SiGe [Ama2], +1% uniaxial strain along [010] | PBEsol (remark: without LO-TO splitting) | highest phonon wavenumber at q = 0 (without LO–TO splitting) 466 cm⁻¹; vs experiment: Si0.5Ge0.5 (diamond-type random alloy, Fd-3m): highest zone-centre phonon = 490 cm⁻¹ (film, 300 K, Raman scattering)
alpha-F2Pb [Pnma] | PBEsol | lowest ω_opt(Γ) (< 0 if imaginary) 22.87 cm⁻¹ | orientationally averaged electronic relative permittivity εr,∞ 3.719 | directionally averaged long-wavelength refractive index 1.929; vs experiment: refractive index = 1.847 (at 589 nm, cation coordination 9, mean if anisotropic); F2Pb (phase not stated): electronic permittivity = 3.08
cubic BaTiO3 [Pm-3m], -2.4% uniaxial strain along [110], other dimensions held | PBE | lowest ω_opt(Γ) (< 0 if imaginary) -235.9 cm⁻¹
Mo2SeTe3 [P3m1], at 1 GPa | PBE0@PBE | calculated E_gap 1.54 eV